Benchmark for C6H6BBrO2 (P-1)

Volume
- expt.: 11.61 Å³/atom (108 K, diffraction)
- calculated, r2SCAN+rVV10: 10.81 Å³/atom